Simulation summary

Compound  Symmetry  Case  Theory  Remark  Result  measured
ordered Ge0.5Si0.5O2  P21  -2.4% biaxial strain parallel to (100)  PBE  -  harmonic average of the effective mass of holes over crystal directions 2.736 m0; total energy per atom referenced to zero strain 3.349 meV/atom; average in-plane normal stress (+ tensile, − compressive) -1.271 GPa  -
CdPtSeTe  P4/mmm  -  PBEsol  -  V/N 21.6 Å3/atom  -
GaAg6Sb  Pmm2  -1.5% strain applied along the [100] axis  SevenNet-l3i5 (machine-learned potential)  -  total energy per atom referenced to zero strain 0.437 meV/atom; σ_uniaxial (tensile > 0) -0.509 GPa  -
magnesium bromide  -  freestanding sheet  AM05  -  calculated electronic band gap 5.15 eV  -
SnHf3S8  P-4m2  -  PBE  -  unit-cell parameter a 4.375 angstrom; unit-cell parameter c 13.25 angstrom; density 5.963 g/cc; mean NN distance 2.519 angstrom  -
zinc blende cadmium sulfide  F-43m  -  PBE  doubtful  orientationally averaged electronic relative permittivity ε_r,∞ 6.286; directionally averaged long-wavelength refractive index 2.507  electronic permittivity 5.27 (zincblende), refractive index 2.5 (hawleyite, at 589 nm)
Al2CuPt  P4mm  -  BLYP  -  electronic density of states near the Fermi level (within about 0.2 eV) 0.358 states/eV per atom; average Fermi velocity 7.937 10⁵ m/s  -
zinc blende cadmium selenide  F-43m  -  r2SCAN  -  G_Hill 15.35 GPa; Hill Young's modulus E_H 41.95 GPa; elastic modulus C11 63.72 GPa; elastic modulus C12 46.63 GPa; elastic modulus C44 22.71 GPa  CdSe (F-43m): Young's modulus 53 GPa (film, on GaSb (211)B substrate, nanoindentation); CdSe (P63mc): shear modulus 15.29 GPa (polycrystal, 295 K, from pulse-echo speeds of sound)
WHfC2  P4/mmm  -  PET-MAD-S 1.6 (machine-learned potential)  -  softest optical mode frequency at q = 0 (negative if unstable) 103.8 cm^-1  -
Ga2PAs  Ima2  -  GFN1-xTB (tight binding)  -  total-energy difference E − E(ordered R3m) -1.564 meV/atom  -
ordered Sr0.5Ca0.5Zr0.5Ti0.5O3  P-42c  -  LDA  -  V/N 12.0 Å3/atom  -
Mo3TiN4  P-6m2  -1.6% strain applied along the [11-20] axis  PBEsol  -  unit-cell parameter c 11.27 angstrom; density 8.434 g/cc; mean NN distance 2.123 angstrom; shortest bond length from Mo to its first coordination sphere 2.110 angstrom; maximum first-shell bond length around molybdenum 2.216 angstrom; strain averaged over the two transverse directions 0.360 %  -